Computed values

ordered TiS1.5Se0.5 (P3m1, trigonal)
functional: DFT-LDA
mean atomic volume: 18.0 Å^3/atom

L12 Ni3Ge, 6 GPa
functional: SCAN
Fermi-surface average of vF: 1.710 10⁵ m/s

LiLaVAs2 (Pmmm), spins ferromagnetic
functional: GGA-PBEsol
mean atomic volume: 19.0 Å^3/atom

PtSn4-type IrSn4
functional: GGA-PBE
calculated band-gap energy: 0.00 eV
observed: IrSn4 (I41/acd): band gap = 0 eV (a metal, no gap)

BeSbSe3 (R-3, rhombohedral)
functional: PET-OMAD-S+D3(BJ) (machine-learned potential)
lowest optical phonon frequency at Γ (imaginary shown as negative): -67.52 cm^-1

ordered Ga0.625Al0.375N (Cm, monoclinic)
functional: GGA-PBE
electron band mass: 0.22 mₑ

HfZrS2Se2 (P-3m1)
functional: MS2
calculated min. direct gap: 1.134 eV

Fe4STe3 (Pmm2), -1% biaxial strain in the (100) plane
functional: BLYP
remark: doubtful: it relaxed to a cell whose proportions differ from the given one's by over 8%
magnetization M: 1.33 μ_B/atom